First-principles data

Formula; Space group; System; Theory; Remark; Result; experimental value
CaGeS2O8; R-3m; -; DFT (r2SCAN); -; E_form -1.76 eV atom⁻¹; -
SrSbS₄; P1̄; -; DFT (r2SCAN); -; electron effective mass 0.56 m_0; -
SnGe9; I-4m2; -; MACE-MPA-0 (machine-learned potential); -; lowest q = 0 optical phonon frequency ν_opt (minus sign if imaginary) 51.60 cm⁻¹; -
Sr₂CdH₆; P3̄m1; -; SevenNet-0 (machine-learned potential); -; bulk elastic modulus 42 GPa; -
rock-salt CoO; Fm-3m; +0.8% biaxial strain in the (110) plane; PET-OMat-S (machine-learned potential); not the ground state; volume per atom 10.0 Å³/atom; unstrained CoO (Fm-3m): volume 9.71 Å³/atom (diffraction)
delafossite YCuO₂; R3̄m; -1.2% isotropic strain within the (101̄0) plane; DFT (PBEsol); -; "energy relative to the unstrained structure 4.044 meV per atom; mean biaxial stress (tension positive) -3.288 GPa"; -
Fe₃Pd₅; P4/mmm; -; MS0; -; net magnetic moment μ 1.39 μB per atom; -
Ga₄BP₅; R3m; 6 GPa; hybrid DFT (HSE06); -; "unit cell dimension a 3.666 Å; unit-cell edge length c 45.38 Å; density 4.192 g/cm³; mean nearest-neighbor separation 2.202 Å; minimum first-shell distance around Ga 2.279 Å; distance from gallium to the furthest atom in its first coordination sphere 2.316 Å"; -